DFT results

We ran WC on Al2 As1 Ga1 In1 P2 Sb1 (space group Pm) (shear strain of +2.25% between the [001] and [010] directions) and found that its strain energy Es is 1.081 meV atom⁻¹ and its stress in shear is 0.625 GPa.
We ran DFT (PBEsol) on a nanosheet of Cd1 Cl2 (both in-plane lattice constants changed by +1%) and found that its average nearest-neighbour interatomic distance is 2.634 Å, its thickness d from the bottommost to the topmost atom is 2.818 Å, its shortest bond length from Cl to its first coordination sphere is 2.634 Å and its d_max from Cl to its first coordination shell is 2.634 Å.
When B4 Ti3 V1 (space group Pm) ((001) in-plane biaxial strain of +2%) is calculated with DFT (r2SCAN), the N(E) within ~0.2 eV of EF is 0.485 states/eV per atom.
When HfGe2TiO8 (space group C2/m) (+1% biaxial strain in the (010) plane) is calculated with GW (G0W0@PBE), the theoretical band gap is 3.1 eV.
We ran PET-MAD-S 1.6+D3(BJ) (machine-learned potential) on Mo4S3Se4Te (space group Cm) (+1.6% uniaxial strain along [010]) and found that its V/N is 20 Å³ per atom.
We ran vdW-DF-C09 on O6 Sn1 Sr2 Ti1 (space group P4/mmm) (remark: doubtful: it includes the strain energy of another functional's geometry) and found that its formation energy from the elements is -3.0 eV/atom.
Measurements on unstrained NaH (Fm-3m) find a highest zone-centre phonon of 500.3 cm⁻¹ (powder, zone-centre TO phonon). We ran PBE+D3(BJ) on NaCl-type NaH (uniaxially strained by +1.2% along [001]) (remark: without LO-TO splitting) and found that its top zone-centre optical mode is 574 cm⁻¹.
When Sn4S3Se5 (space group Cm) is calculated with DFT-LDA, the V/N is 23 Å³ per atom.
When CsCuCl2 (space group Cmcm) is calculated with PET-OMat-S (machine-learned potential), the lowest q = 0 optical phonon frequency ν_opt (minus sign if imaginary) is -60.33 cm⁻¹.
When Ag1 In2 (space group I4/mmm) is calculated with WC, the N(E) within ~0.2 eV of EF is 0.435 states/eV per atom and the ⟨vF⟩ is 11.46 10⁵ m/s.
We ran DFT-LDA on N4 Sn3 (space group P31c) (remark: doubtful: the gap is so narrow that the bands may be inverted) and found that its electron effective mass is 0.10 mₑ.
When unstrained AgCl (Fm-3m) is measured, the volume is 21.33 Å³/atom (diffraction). We ran GFN1-xTB (tight binding) on rock-salt AgCl ((001) in-plane biaxial strain of +1%) and found that its V/N is 22 Å³ per atom.
When Hg2 S1 Se1 (space group P4/nmm) is calculated with DFT (PBEsol), the N(E) within ~0.2 eV of EF is 0.510 states/eV per atom.
We ran DFT-LDA on SnGe (space group P-3m1) (remark: doubtful: it includes the strain energy of another functional's geometry) and found that its formation energy from the elements is 0.0 eV/atom.
As measured, N1 Sc1 (Fm-3m) has a Debye temperature of 721 K. When N1 Sc1 (space group P63/mmc) (relaxed from the NiAs structure type) is calculated with DFT (PBEsol), the Debye characteristic temperature from elastic data is 806.4 K.
In the lab, unstrained SiO2 (P3221) shows a highest zone-centre phonon of 1157 cm⁻¹ (1.5 K, infrared reflectivity fit). We ran DFT (PBEsol) on low quartz (SiO2) (uniaxially strained by -2% along [0001]) (remark: without LO-TO splitting) and found that its top zone-centre optical mode is 1136 cm⁻¹.
When m-HfO2 ((010) in-plane biaxial strain of +0.5%) is calculated with DFT (PBEsol), the electron effective mass is 1.39 mₑ.
We ran HSE06@PBE on a nanosheet of Mo1 S1 Se1 and found that its theoretical band gap is 2.0 eV.
When Cd3 Mg3 S8 Zn2 (space group C2/m) (at 1.5 GPa) is calculated with HSE06@PBE, the theoretical Eg (direct) is 1.965 eV.
When Hf2SnSiO8 (space group Immm) is calculated with DFT (PBEsol), the theoretical band gap is 2.6 eV.
We ran DFT (r2SCAN) on C2 Nb1 Si1 (space group P63mc) (remark: without LO-TO splitting) and found that its top zone-centre optical mode is 714 cm⁻¹.
When Hf1 N2 W1 (space group Ama2) is calculated with DFT (PBEsol) (remark: doubtful: it includes the strain energy of another functional's geometry), the formation energy from the elements is -1.1 eV/atom.
We ran DFT (PBE) on Ca2 Cr1 Mo1 O8 (space group I-4m2) (remark: doubtful) and found that its formation energy from the elements is -2.5 eV/atom.
We ran DFT (r2SCAN) on stannite Cu2ZnGeS4 (space group I-42m) and found that its V/N is 19 Å³ per atom.
When TiFe3O6 (space group R3) is calculated with DFT (PBE), the V/N is 10 Å³ per atom.
We ran PET-OMat-S (machine-learned potential) on Fe4 Mn1 Ni2 (space group R-3m) and found that its second-order elastic constant C44 is 43.63 GPa.
When Hf1 N1 Ti1 (space group Cmmm) (+3% biaxial strain in (001), no Poisson relaxation) is calculated with PET-MAD-S 1.6 (machine-learned potential), the strain energy Es is 32.92 meV atom⁻¹ and the direction-averaged in-plane stress σip (positive for tension) is 11.86 GPa.
In experiments on GaN (2H, P63mc), the band gap is 3.44 eV (direct). We ran DFT-LDA on GaN (space group P-6m2) and found that its theoretical band gap is 1.4 eV.
When BaSrW2O8 (space group I-4) (+0.75% biaxial strain in the (001) plane) is calculated with PET-OMat-S (machine-learned potential), the strain energy Es is 0.627 meV atom⁻¹ and the direction-averaged in-plane stress σip (positive for tension) is 0.800 GPa.
When As1 Rb1 Te2 (space group P4/mbm) is calculated with PET-MAD-S 1.6 (machine-learned potential), the formation energy from the elements is -0.3 eV/atom.
In experiments on SrHfO3 (orthorhombic perovskite, Pnma), the shear modulus is 87.9 GPa (ceramic, 298 K, 91% dense, ultrasonic pulse-echo) and the Young's modulus is 220 GPa (ceramic, 298 K, 91% dense, ultrasonic pulse-echo). We ran DFT-LDA on cubic SrHfO3 and found that its Hill-averaged shear modulus GH is 114.9 GPa, its Young's modulus E in the Hill approximation is 286.9 GPa, its second-order elastic constant C11 is 408.3 GPa, its second-order elastic constant C12 is 80.72 GPa and its second-order elastic constant C44 is 90.35 GPa.
We ran DFT (PBEsol) on B4 Co1 Fe2 Ni1 (space group Pm) and found that its shortest bond length from Co to its first coordination sphere is 2.087 Å and its d_max from Co to its first coordination shell is 2.128 Å.